HSE gives a free-standing 2D crystal of Pt4Te3SSe4 (remark: doubtful) a valence band maximum below the vacuum level of 5.45 eV.
LDA predicts that a free-standing 2D crystal of SnSSe [P63mc, no. 186] (thickness of 2 layers) (remark: doubtful) has a valence band maximum below the vacuum level of 6.48 eV.
GGA-PBE gives the (100) surface of PbFCl-type ZrOS (7.2 Å thick) a valence band maximum below the vacuum level of 5.90 eV.
HSE gives a free-standing 2D crystal of PbBr2 [R-3m, no. 166] (thickness of 2 layers) a valence band maximum below the vacuum level of 7.63 eV.
PW91 gives the (11-20) surface of ordered InP0.5Sb0.5 [R3m, no. 160] (6.6 Å thick) a valence band maximum below the vacuum level of 4.76 eV.
HSE06@PBE predicts that a free-standing 2D crystal of ordered HfS0.75Se1.25 [Cm, no. 8] (thickness of 2 layers) has a valence band maximum below the vacuum level of 6.09 eV.
GGA-PBE predicts that the (100) surface of rutile TiO2 (9.2 Å thick) has a valence band maximum below the vacuum level of 7.66 eV. As measured, TiO2 (P42/mnm) has an ionisation energy of 7.36 eV (single crystal, (001) face, photoelectron spectroscopy).
RPBE predicts that the (11-20) surface of ordered In0.5Ga0.5N [P3m1, no. 156] (8.4 Å thick) has a valence band maximum below the vacuum level of 5.07 eV.
HSE06@PBE predicts that the (10-10) surface of wurtzite AlP [P63mc, no. 186] (6.7 Å thick) has a valence band maximum below the vacuum level of 6.24 eV.
GGA-PBEsol predicts that the (100) surface of MgZn5O6 [C2] (14.5 Å film) has a valence band maximum below the vacuum level of 6.13 eV.
rSCAN gives the (100) surface of BaCdAsF [P4/nmm, no. 129] (8.8 Å thick) a valence band maximum below the vacuum level of 3.66 eV.
GGA-PBE gives the (11-20) surface of Pb3CdTe4 [R-3m] (6.7 Å film) a valence band maximum below the vacuum level of 4.26 eV.
r²SCAN gives the (001) surface of perovskite MgGeO3 [Pnma] (5.0 Å film) a valence band maximum below the vacuum level of 6.45 eV.
GGA-PBEsol gives the (110) surface of ScInN2 [P4/mmm] (9.1 Å film) a valence band maximum below the vacuum level of 3.90 eV.
revTPSS predicts that the (0001) surface of alpha-Ga2O3 [R-3c] (6.8 Å film) has a valence band maximum below the vacuum level of 7.10 eV.
PBEsol+D3(BJ) gives the (010) surface of CaF2 [Pnma] (8.9 Å film) a valence band maximum below the vacuum level of 7.70 eV. In the lab, CaF2 (Fm-3m) shows an ionisation energy of 11.96 eV (printed as work function, Fermi energy plus half the gap).
optB88-vdW predicts that the (0001) surface of rhombohedral In2O3 (9.8 Å thick) has a valence band maximum below the vacuum level of 6.71 eV. Experiment gives In2O3 (Ia-3) an ionisation energy of 8.15 eV.
HSEsol predicts that a P-on-S substitution in a sheet of WS2 (1 out of 24) (remark: doubtful) has a valence band maximum below the vacuum level of 6.14 eV.
LDA predicts that a free-standing 2D crystal of ZnGa2S4 has a valence band maximum below the vacuum level of 5.40 eV.
GGA-PBE gives the (010) surface of M'-LuTaO4 [P2/c, no. 13] (16.2 Å thick) a valence band maximum below the vacuum level of 7.51 eV.
HSE06@PBE gives the (110) surface of stishovite (SiO2) [P42/mnm, no. 136] (14.7 Å thick) a valence band maximum below the vacuum level of 9.22 eV. In the lab, SiO2 (amorphous) shows an ionisation energy of 9.4 eV.
PBE+D3 gives a sheet of CdZnBr4 [C2/m] (1 layer) a valence band maximum below the vacuum level of 7.23 eV.
PBE+D3(BJ) predicts that a free-standing 2D crystal of rhombohedral MoS2 (thickness of 3 layers) (remark: doubtful) has a valence band maximum below the vacuum level of 5.17 eV. When MoS2 (2H monolayer, P63/mmc) is measured, the ionisation energy is 6.02 eV (monolayer, UPS).
GGA-PBEsol gives the (11-20) surface of ordered Ga0.4In0.6As [R3m, no. 160] (4.2 Å thick) a valence band maximum below the vacuum level of 5.18 eV.